First-principles data

DFT (PBEsol) predicts that CoRh₃P₄S₄ (R3) has an average volume per atom of 14.3 Å3/atom.
SG4 predicts that Bi3Sb2Se (Immm) has an average volume per atom of 29.6 Å3/atom.
DFT (PBEsol) gives BaBiBS₄ (C2/m) an average volume per atom of 23.6 Å3/atom. In the lab, it shows a volume of 24.76 Å³/atom (293 K, diffraction).
DFT-LDA gives TiV2Mn (Fm-3m) an average volume per atom of 12.3 Å3/atom.
DFT (PBEsol) predicts that Al₈C₂S₇O (Cm) (+1.5% biaxial strain parallel to (010)) has an average volume per atom of 18.8 Å3/atom.
DFT (PBEsol) gives Zr₃NiGe₂Si₂ (Pmm2) an average volume per atom of 16.8 Å3/atom.
BEEF-vdW gives Zr₂Mo₃Ni (R-3m) an average volume per atom of 17.4 Å3/atom.
SevenNet-0 (machine-learned potential) predicts that La₂CuO₄ (lanthanum copper oxide) (Cmce) has an average volume per atom of 14.0 Å3/atom. In experiments on it, the volume is 13.63 Å³/atom (diffraction).
PET-OMat-S (machine-learned potential) predicts that B2 TiCo (Pm-3m) has an average volume per atom of 13.3 Å3/atom.
EAM (force field) gives Ta2WCo9 (R3m) an average volume per atom of 12.2 Å3/atom.
DFT-LDA gives KTaN₂ (Fd-3m) an average volume per atom of 21.1 Å3/atom.
PET-MAD-S 1.6 (machine-learned potential) gives Ca₂SiO₄ (calcium orthosilicate) (I4/mmm) (at p = 16 GPa) an average volume per atom of 9.8 Å3/atom. Experimentally, Ca2SiO4 (P21/c) at ambient pressure has a volume of 12.33 Å³/atom (diffraction).
r2SCAN meta-GGA gives InAl4PSb4 (R3m) an average volume per atom of 28.7 Å3/atom.
r2SCAN meta-GGA predicts that Mn₂B (dimanganese boride) (I4/mcm) has an average volume per atom of 8.6 Å3/atom. In the lab, it shows a volume of 9.29 Å³/atom (diffraction).
PET-OMat-S (machine-learned potential) predicts that Ni₆InGaN (P4₂/mmc) has an average volume per atom of 11.6 Å3/atom.
WC predicts that Heusler TaCo₂Al has an average volume per atom of 12.9 Å3/atom.
r2SCAN meta-GGA predicts that SrAuSn₂ (Cmcm) (uniaxial strain ε = -1% along [100]) has an average volume per atom of 27.6 Å3/atom.
DFT (PBEsol) predicts that Ta₂Nb₂TiN₅ (P-6m2) has an average volume per atom of 10.4 Å3/atom.
DFT (PBEsol) predicts that In₄S₄SeTe (C2/m) has an average volume per atom of 22.8 Å3/atom.
DFT (PBEsol) gives Chevrel-phase NpMo₆Se₈ (+1.5% biaxial strain parallel to (0001)) an average volume per atom of 19.9 Å3/atom.
GFN1-xTB (tight binding) gives CGe₁₃Si₂ (P3m1) (+2% biaxial strain parallel to (0001)) an average volume per atom of 23.2 Å3/atom.
optB88-vdW gives Ti2IrSi2 (P4/mbm) an average volume per atom of 14.8 Å3/atom.
r2SCAN meta-GGA gives In2O3 (C2/m) (at 15 GPa) an average volume per atom of 11.5 Å3/atom. When In2O3 (R-3c) at ambient pressure is measured, the volume is 12.61 Å³/atom (diffraction).
EAM (force field) predicts that B2 CoFe (+3% biaxial strain parallel to (110)) has an average volume per atom of 11.8 Å3/atom. Experiment gives unstrained CoFe (Pm-3m) a volume of 11.66 Å³/atom (diffraction).
DFT (PBEsol) predicts that wadsleyite-type zinc orthosilicate (-3% biaxial strain parallel to (001)) has an average volume per atom of 9.7 Å3/atom. As measured, unstrained Zn2SiO4 (Imma) has a volume of 9.90 Å³/atom (diffraction).
DFT (PBEsol) predicts that Fe₄Ni₃Pt₂ (Imm2) has an average volume per atom of 12.0 Å3/atom.
N12 gives NiAs-type titanium(II) telluride (P6₃/mmc) (at p = 3 GPa) an average volume per atom of 19.1 Å3/atom. In the lab, TiTe (P63/mmc) at ambient pressure shows a volume of 20.34 Å³/atom (diffraction).
HSE06 hybrid DFT gives Zr6PdSn (P3) an average volume per atom of 21.3 Å3/atom.
vdW-DF-C09 gives CdRhBr₆ (R-3) an average volume per atom of 24.9 Å3/atom.
PBE+U predicts that RbK₂Co₃F₉ (P1) has an average volume per atom of 14.8 Å3/atom.
SevenNet-0 (machine-learned potential) predicts that Fe₂Pd₉Bi (I4/mmm) (at p = 5 GPa) (remark: not the ground state) has an average volume per atom of 15.4 Å3/atom.
HSEsol predicts that Ag₂LiSbS₄ (I-42m) has an average volume per atom of 22.9 Å3/atom.